Calculated properties

Within HSE06 with spin-orbit coupling, Bi2CdS4 (space group C2/m) (on the r2SCAN+rVV10 structure) is found to have a computed least direct gap of 1.69 eV.
In experiments on VSi2 (P6422), a = 4.56, c = 6.36 Å (C40). C40 VSi2 was studied in vdW-DF-cx, where its lattice constant a equals 4.541 Å and its lattice constant c equals 6.344 Å.
In experiments on AgCl (Fm-3m), a = 5.556 Å (rock salt). rock-salt AgCl (space group Fm-3m) was studied in AM05, where its lattice constant a equals 5.484 Å.
Within RPA, cubic ScNi (space group Pm-3m, #221) (on the r2SCAN structure) is found to have a cohesive energy of 4.57 eV per atom.
Measurements on GdB6 (Pm-3m) find a = 4.115 Å (CaB6 type). cubic GdB6 (space group Pm-3m, #221) was studied in GGA-PBE, where its lattice constant a equals 4.113 Å.
Measurements on CrB2 (P6/mmm) find an ordered moment of 0.5 μB (for Cr, in a cycloidal order, by neutron scattering, on a very thin sample). Within optB88-vdW, AlB2-type CrB2 is found to have a spin moment of Cr of 1.24 μB.
Experimentally, AlN (F-43m) has a highest zone-centre phonon of 646 cm⁻¹ (film, infrared spectroscopic ellipsometry). Within GGA-PBE, zinc-blende AlN (remark: without LO-TO splitting) is found to have a highest zone-center phonon of 635 cm⁻¹.
When RuO2 (Pa-3) is measured, the bulk modulus is 399 GPa (cubic Pa-3). modified-fluorite RuO2 was studied in optB88-vdW, where its bulk modulus equals 287 GPa.
Measurements on AlO(OH) (Pnma) find a bulk modulus of 145.3 GPa (ultrasonics by Haussühl). Within B3LYP, diaspore (AlO(OH)) is found to have a bulk modulus of 144 GPa.
Measurements on Zn3In2S6 (P3m1) find a band gap of 2.8 eV (optical absorption). Within HISS, Zn3In2S6 (space group P3m1) (on the r2SCAN+rVV10 structure) is found to have a computed least direct gap of 1.06 eV.
Within HSE06, corrected for spin-orbit coupling, hexagonal K2ReH9 (space group P-62m, #189) is found to have a computed band gap of 6.32 eV.
Measurements on NiAl (Pm-3m) find a formation enthalpy of -120 kJ/mol (B2). CsCl-type NiAl was studied in BLYP, where its formation energy equals -0.64 eV per atom.